First-principles data

Task: estimate the MACE-MPA-0 (machine-learned potential) result for rhombohedral ordered InGa0.5Al0.5O3 (R3).
Answer: elastic stiffness constant C44 72.90 GPa, highest Γ-point phonon frequency of the simulation cell 628.1 cm-1, enthalpy of mixing ΔH_mix from the R3 end members In3AlO6 and Ga3AlO6 9.035 meV atom⁻¹, Voigt-Reuss-Hill Poisson ratio ν_VRH 0.291, polycrystalline longitudinal sound velocity 6.582 km/s and transverse sound velocity vt of the polycrystalline aggregate 3.571 km/s

Task: estimate the PET-OMAD-S (machine-learned potential) result for Zr3Si3N8 (R3).
Answer: elastic stiffness constant C44 73.22 GPa, Voigt-Reuss-Hill Poisson ratio ν_VRH 0.294, polycrystalline longitudinal sound velocity 7.385 km/s, transverse sound velocity vt of the polycrystalline aggregate 3.990 km/s and ΘD (elastic) 585.7 K

Q: What does Stillinger-Weber (force field) give for rhombohedral ordered Cd0.5Hg0.5S0.5Te0.5 (R3m)?
A: The elastic stiffness constant C44 is 19.69 GPa, the Voigt-Reuss-Hill Poisson ratio ν_VRH is 0.322, the polycrystalline longitudinal sound velocity is 3.417 km/s, the transverse sound velocity vt of the polycrystalline aggregate is 1.752 km/s and the ΘD (elastic) is 190.0 K.

Q: What does PET-OMat-S (machine-learned potential) give for tetragonal CoPtPdNi (P4mm)?
A: The elastic stiffness constant C44 is 106.4 GPa, the Voigt-Reuss-Hill Poisson ratio ν_VRH is 0.289, the polycrystalline longitudinal sound velocity is 4.641 km/s, the transverse sound velocity vt of the polycrystalline aggregate is 2.527 km/s and the ΘD (elastic) is 354.2 K.

Q: What does SevenNet-0 (machine-learned potential) give for hexagonal Ta6In5 (P63/mmc)?
A: The elastic stiffness constant C44 is 21.48 GPa.

Task: estimate the MACE-MPA-0 (machine-learned potential) result for rhombohedral YSc6N7 (R-3m).
Answer: elastic stiffness constant C44 149.0 GPa and Voigt-Reuss-Hill Poisson ratio ν_VRH 0.172

Task: estimate the SevenNet-0+D3(BJ) (machine-learned potential) result for MgSn3O4 (I4mm).
Answer: elastic stiffness constant C44 3.42 GPa and Voigt-Reuss-Hill Poisson ratio ν_VRH 0.293

Task: estimate the PET-OMat-S (machine-learned potential) result for trigonal IrPd3 (P-3m1).
Answer: elastic stiffness constant C44 41.01 GPa, Voigt-Reuss-Hill Poisson ratio ν_VRH 0.358, polycrystalline longitudinal sound velocity 4.426 km/s, transverse sound velocity vt of the polycrystalline aggregate 2.083 km/s and ΘD (elastic) 282.7 K

Task: estimate the SevenNet-0 (machine-learned potential) result for VGaO3 (R-3).
Answer: elastic stiffness constant C44 45.60 GPa, highest Γ-point phonon frequency of the simulation cell 596.0 cm-1, Voigt-Reuss-Hill Poisson ratio ν_VRH 0.389, polycrystalline longitudinal sound velocity 6.871 km/s, transverse sound velocity vt of the polycrystalline aggregate 2.931 km/s and ΘD (elastic) 452.0 K

Task: estimate the SevenNet-0 (machine-learned potential) result for rhombohedral MgGaAl14 (R-3m) (remark: doubtful: it relaxed to a cell whose proportions differ from the given one's by over 8%).
Answer: elastic stiffness constant C44 11.19 GPa, highest Γ-point phonon frequency of the simulation cell 245.2 cm-1 and enthalpy of mixing ΔH_mix from the R-3m end members MgAl7 and GaAl7 0.304 meV atom⁻¹

Task: estimate the MEAM (force field) result for rhombohedral MnFe3 (R-3m).
Answer: elastic stiffness constant C44 32.89 GPa, Voigt-Reuss-Hill Poisson ratio ν_VRH 0.382, polycrystalline longitudinal sound velocity 5.308 km/s, transverse sound velocity vt of the polycrystalline aggregate 2.316 km/s and ΘD (elastic) 340.9 K

When CdGeAs2 (I-42d) is measured, the C44 is 42.1 GPa (chalcopyrite, single crystal, 290 K, ultrasonic wave velocity), the Poisson's ratio is 0.315, the longitudinal speed of sound is 3.78 km/s and the Debye temperature is 257 K (chalcopyrite, 4.2 K, from elastic constants).
Task: estimate the SevenNet-0 (machine-learned potential) result for chalcopyrite CdGeAs2 (I-42d).
Answer: elastic stiffness constant C44 14.87 GPa, Voigt-Reuss-Hill Poisson ratio ν_VRH 0.385, polycrystalline longitudinal sound velocity 3.511 km/s, transverse sound velocity vt of the polycrystalline aggregate 1.518 km/s and ΘD (elastic) 171.4 K

Task: estimate the PET-OMat-S (machine-learned potential) result for RuCoNi2Si8 (R-3m).
Answer: elastic stiffness constant C44 42.31 GPa

Task: estimate the PET-MAD-S 1.6 (machine-learned potential) result for rhombohedral InGaNAs (R3m).
Answer: elastic stiffness constant C44 31.29 GPa

Q: What does SevenNet-l3i5 (machine-learned potential) give for tetragonal ordered Hf0.5Zr0.5GeO4 (I-4m2)?
A: The elastic stiffness constant C44 is 79.90 GPa, the highest Γ-point phonon frequency of the simulation cell is 855.7 cm-1, the Voigt-Reuss-Hill Poisson ratio ν_VRH is 0.314, the polycrystalline longitudinal sound velocity is 7.017 km/s, the transverse sound velocity vt of the polycrystalline aggregate is 3.651 km/s and the ΘD (elastic) is 531.3 K.

Task: estimate the PET-OMat-S (machine-learned potential) result for tetragonal RhNiPb4 (I422).
Answer: elastic stiffness constant C44 14.51 GPa, Voigt-Reuss-Hill Poisson ratio ν_VRH 0.362, polycrystalline longitudinal sound velocity 2.829 km/s, transverse sound velocity vt of the polycrystalline aggregate 1.315 km/s and ΘD (elastic) 156.0 K

Q: What does SevenNet-0 (machine-learned potential) give for Ti7Nb3Si6 (P-62m)?
A: The elastic stiffness constant C44 is 40.25 GPa and the Voigt-Reuss-Hill Poisson ratio ν_VRH is 0.337.

Task: estimate the MACE-MPA-0 (machine-learned potential) result for hexagonal NiPtSi (P-62m).
Answer: elastic stiffness constant C44 78.47 GPa, highest Γ-point phonon frequency of the simulation cell 388.1 cm-1, Voigt-Reuss-Hill Poisson ratio ν_VRH 0.403, polycrystalline longitudinal sound velocity 4.650 km/s, transverse sound velocity vt of the polycrystalline aggregate 1.873 km/s and ΘD (elastic) 266.6 K

Q: What does PET-OMat-S (machine-learned potential) give for rhombohedral Ce2NAs (R-3m)?
A: The elastic stiffness constant C44 is 66.19 GPa, the Voigt-Reuss-Hill Poisson ratio ν_VRH is 0.285, the polycrystalline longitudinal sound velocity is 4.665 km/s, the transverse sound velocity vt of the polycrystalline aggregate is 2.559 km/s and the ΘD (elastic) is 309.6 K.

Q: What does MACE-MPA-0 (machine-learned potential) give for V4Sn3GeH4 (P-6m2) (remark: doubtful: it relaxed to a cell whose proportions differ from the given one's by over 8%)?
A: The elastic stiffness constant C44 is 48.75 GPa, the highest Γ-point phonon frequency of the simulation cell is 1375 cm-1 and the enthalpy of mixing ΔH_mix from the P-6m2 end members VSnH and VGeH is 11.27 meV atom⁻¹.

Q: What does DFT-LDA give for tetragonal ZnSe (P4/nmm)?
A: The elastic stiffness constant C44 is 17.63 GPa.

Q: What does GGA-PBEsol give for Cd2AsCl (R3m) (remark: doubtful)?
A: The elastic stiffness constant C44 is 5.49 GPa, the Voigt-Reuss-Hill Poisson ratio ν_VRH is 0.370, the polycrystalline longitudinal sound velocity is 3.056 km/s, the transverse sound velocity vt of the polycrystalline aggregate is 1.387 km/s and the ΘD (elastic) is 151.9 K.

Task: estimate the MACE-MPA-0 (machine-learned potential) result for hexagonal ordered Hf0.5Ti0.5N (P-6m2).
Answer: elastic stiffness constant C44 126.3 GPa, Voigt-Reuss-Hill Poisson ratio ν_VRH 0.246, polycrystalline longitudinal sound velocity 6.906 km/s, transverse sound velocity vt of the polycrystalline aggregate 4.008 km/s and ΘD (elastic) 602.5 K

Q: What does SevenNet-l3i5 (machine-learned potential) give for tetragonal LuGe2NbO8 (I-4m2)?
A: The elastic stiffness constant C44 is 70.04 GPa, the highest Γ-point phonon frequency of the simulation cell is 854.1 cm-1, the Voigt-Reuss-Hill Poisson ratio ν_VRH is 0.320, the polycrystalline longitudinal sound velocity is 6.823 km/s, the transverse sound velocity vt of the polycrystalline aggregate is 3.510 km/s and the ΘD (elastic) is 510.9 K.